Computed values

compound  space group  method  remark  result  expt.
weberite-type calcium pyroantimonate  -  HSE06  -  computed minimum direct band gap 4.08 eV  -
InNaS₂  R3̄m  HSE06  -  computed minimum direct band gap 3.03 eV; computed fundamental gap including spin–orbit effects 2.80 eV  band gap 2.3 eV
MnCa₅O₆  C2/m  r2SCANh  -  computed minimum direct band gap 3.96 eV; crystal density 3.68 g cm⁻³; decomposition energy (negative if stable) 19 meV/atom  -
Sr₅Sb₂O₂  Ima2  HSE06  -  computed minimum direct band gap 2.04 eV; computed fundamental gap including spin–orbit effects 1.80 eV  -
ZnPrRbSe₃  Cmcm  HSE06  4f levels left out  computed minimum direct band gap 2.85 eV; computed fundamental gap including spin–orbit effects 2.76 eV  -
CuLa₂CsSe₄  Cmcm  HSE06  -  computed minimum direct band gap 1.86 eV; computed fundamental gap including spin–orbit effects 1.76 eV  -
cesium tetraiodocadmate (Cs₂CdI₄)  Pnma  HSE06  -  computed minimum direct band gap 3.90 eV; computed fundamental gap including spin–orbit effects 3.66 eV  -
Bi₂Se₂S  Pnma  HSE06+D3  -  computed minimum direct band gap 1.42 eV; computed fundamental gap including spin–orbit effects 0.92 eV; crystal density 7.95 g cm⁻³; decomposition energy (negative if stable) -2 meV/atom  -
BeK₂GeTe₄  I4̄2m  HSE06  -  computed minimum direct band gap 1.37 eV; computed fundamental gap including spin–orbit effects 0.94 eV  -
CdCu₂SiTeSe₃  Cm  HSE06  -  computed minimum direct band gap 1.41 eV; computed fundamental gap including spin–orbit effects 1.29 eV  -
InAsTe3  R3m  HSE06  -  computed minimum direct band gap 0.92 eV  -
monoclinic gadolinia  C2/m  HSE06  -  computed minimum direct band gap 5.29 eV  optical gap 5.1 eV (roughly, at an unstated temperature, by electron energy-loss spectroscopy, on a thinned polycrystal)
Sb₄Se₃S₃  P2₁/m  HSE06  -  computed minimum direct band gap 1.64 eV; computed fundamental gap including spin–orbit effects 1.48 eV  Sb4Se3S3 (alloy, Pnma): band gap 1.33 eV (nanostructure, optical absorption)
CuGeAsSe  Pca21  HSE06  -  computed minimum direct band gap 0.69 eV  -
strontium aluminate (SrAl₂O₄)  R3̄m  HSE06  -  computed minimum direct band gap 3.78 eV; computed fundamental gap including spin–orbit effects 3.78 eV  SrAl2O4 (P21): optical gap 6.5 eV (onset of fundamental absorption in VUV spectra)
Ba₂PCl  R3̄m  HSE06  -  computed minimum direct band gap 1.90 eV; computed fundamental gap including spin–orbit effects 1.88 eV  -